Formula & Space group & Case & observed & Method & Result \\
\hline
RhPtCuS$_{4}$ & Imma, #74 & - & - & HSE06+SOC & intrinsic Seebeck coefficient at 900 K -552 μV K⁻¹ \\
Ga$_{4}$AuCu$_{3}$Y$_{2}$ & P-4m2, #115 & 197Au Mössbauer spectrum & - & DFT (r2SCAN) & nuclear quadrupole splitting of Au -0.77 mm/s; electric field gradient V$_{zz}$ at Au -7.23 ×10²¹ V/m²; Au-site field-gradient asymmetry parameter 0.00 \\
Cd$_{2}$OS & I-42d, #122 & holes & - & HSE06+SOC & Seebeck coefficient S at T = 300 K and doping concentration 1e+18 cm⁻³ 524 μV K⁻¹; Seebeck coefficient S at T = 300 K and doping concentration 1e+19 cm⁻³ 331 μV K⁻¹; Seebeck coefficient S at T = 300 K and doping concentration 1e+20 cm⁻³ 167 μV K⁻¹; Seebeck coefficient S at T = 300 K and doping concentration 1e+21 cm⁻³ 77 μV K⁻¹ \\
Na5AuO3 & C2/m & 197Au Mössbauer spectrum & - & DFT (r2SCAN) & nuclear quadrupole splitting of Au -5.91 mm/s; electric field gradient V$_{zz}$ at Au -55.7 ×10²¹ V/m²; Au-site field-gradient asymmetry parameter 0.09 \\
IrTiBa$_{4}$O$_{8}$ & Cmmm, #65 & 193Ir Mössbauer spectrum & - & DFT (r2SCAN) & nuclear quadrupole splitting of Ir -5.00 mm/s; electric field gradient V$_{zz}$ at Ir -29.2 ×10²¹ V/m²; Ir-site field-gradient asymmetry parameter 0.84 \\
Rh2IrO6 & P42/mnm & - & - & DFT (r2SCAN) & Θ$_{CW}$ 12 K \\
sulvanite copper niobium selenide & - & at the r2SCAN geometry & band gap 2.14 eV (powder, optical absorption) & G0W0@r2SCAN, plus r2SCAN's shift by spin-orbit coupling & theoretical band gap E$_{g}$ 2.31 eV \\
α-tin(II) sulfide & Pnma, #62 & - & - & HSE06+SOC & a-axis Seebeck coefficient α$_{a}$ (undoped, T = 300 K) -106 μV K⁻¹; intrinsic Seebeck coefficient along the b axis at 300 K 369 μV K⁻¹ \\